## CsF6PdRh (Imma, No. 74)
r²SCAN results
a-axis electron effective mass: 0.86 m₀
c-axis electron effective mass: 29 m₀
electron effective mass along the b axis: 49 m₀

## MgGaAlTeSe3 (P1)
r2SCAN+rVV10 results
electron effective mass at 8° from [110]: 0.25 m₀
electron effective mass at 4° from [1−10]: 0.27 m₀
electron effective mass me* at 8° from the (001) normal: 0.39 m₀

## Ba2CrPaS6 (P21/c, No. 14)
r²SCAN results
electron effective mass along the b axis: 5.1 m₀
effective electron mass at 9° to the a* axis: 15 m₀
electron mass 9° off the c-axis: 17 m₀

## 2H-MoSe2 (P63/mmc)
r2SCAN+rVV10 results
in-plane (ab) electron effective mass: 0.77 m₀
c-axis electron effective mass: 0.59 m₀
observed: MoSe2 (1H monolayer, P63/mmc): electron mass 0.8 m_e (monolayer, temperature dependence of Shubnikov-de Haas oscillation amplitude); MoSe2 (P63/mmc): electron mass 0.8 m_e (monolayer)

## BaNi2F6 (P-31m)
r2SCAN+U results
in-plane (ab) electron effective mass: 13 m₀
c-axis electron effective mass: 11 m₀

## C15H17ClCuN2O2 (P-1, No. 2)
r2SCAN+rVV10 results
electron effective mass along the b axis: 26 m₀

## Bi2Li3NdS6 (C2/m, No. 12)
r²SCAN results
electron mass 4° off the a-axis: 0.42 m₀
electron effective mass along the b axis: 0.44 m₀
electron effective mass me* at 4° from the (001) normal: 4.0 m₀

## Cu4Mo5O17 (P-1, No. 2)
r²SCAN results
electron mass 4° off the c-axis: 2.8 m₀
effective electron mass at 13° to the b* axis: 4.3 m₀
effective electron mass at 8° to the a* axis: 18 m₀

## C13H9N3O5 (P21, No. 4)
r2SCAN+rVV10 results
electron effective mass me* at 2° from the (001) normal: 3.8 m₀
electron effective mass along the b axis: 9.4 m₀
electron mass 2° off the a-axis: 12 m₀

## C12H18O5 (P-1, No. 2)
r2SCAN+rVV10 results
electron effective mass at 12° from [1−10]: 3.9 m₀
electron effective mass at 10° from [110]: 11 m₀

## Ba8Cr3N8 (C2/m)
r²SCAN results
electron effective mass at 21° from [101]: 1.7 m₀
electron effective mass along the b axis: 4.4 m₀
electron effective mass at 27° from [10−1]: 17 m₀

## O3Pb2 (Cmcm, No. 63)
r2SCAN+rVV10 results
electron effective mass along the b axis: 0.42 m₀
c-axis electron effective mass: 0.61 m₀
a-axis electron effective mass: 0.62 m₀

## SrAg2S2 (I41/amd)
r²SCAN results
in-plane (ab) electron effective mass: 0.44 m₀
c-axis electron effective mass: 0.30 m₀

## TlAgMnBr4 (P21/m)
r2SCAN+U+rVV10 results
electron effective mass at 2° from [10−1]: 0.41 m₀
electron effective mass along the b axis: 0.46 m₀
electron effective mass at 20° from [101]: 1.0 m₀

## F10Se2Sr (C2/c, No. 15)
r2SCAN+rVV10 results
effective electron mass at 11° to the a* axis: 1.8 m₀
electron effective mass along the b axis: 3.2 m₀
electron mass 11° off the c-axis: 3.7 m₀

## DyNd2S6Tl3 (C2/m, No. 12)
r2SCAN+rVV10 results
a-axis electron effective mass: 0.65 m₀
electron effective mass along the b axis: 0.74 m₀
electron effective mass perpendicular to the ab plane: 6.2 m₀

## As2KO8Ta (C2/m, No. 12)
r²SCAN results
electron effective mass along the b axis: 0.61 m₀
a-axis electron effective mass: 0.89 m₀
electron effective mass perpendicular to the ab plane: 14 m₀

## F4INa (I4/mcm, No. 140)
r²SCAN results
in-plane (ab) electron effective mass: 1.4 m₀
c-axis electron effective mass: 1.1 m₀

## CsSc3F10 (Pmma)
r²SCAN results
a-axis electron effective mass: 1.3 m₀
c-axis electron effective mass: 2.9 m₀
electron effective mass along the b axis: 4.2 m₀

## Bi4Mg(P2O7)4 (P1)
r²SCAN results
effective electron mass at 5° to the a* axis: 31 m₀
me* at 5° from b: 45 m₀

## Cs3O6PaPb2 (P-3m1, No. 164)
r²SCAN results
in-plane (ab) electron effective mass: 2.4 m₀
c-axis electron effective mass: 1.6 m₀

## Ba4O12Ru3Y (Cm, No. 8)
r²SCAN results
electron effective mass along the b axis: 3.1 m₀
electron effective mass along [101]: 24 m₀

## LaScTe3 (Pnma, No. 62)
r2SCAN+rVV10 results
a-axis electron effective mass: 0.93 m₀
electron effective mass along the b axis: 1.6 m₀
c-axis electron effective mass: 1.9 m₀

## Rb4Ca3H10 (I4/mmm)
r²SCAN results
in-plane (ab) electron effective mass: 0.57 m₀
c-axis electron effective mass: 32 m₀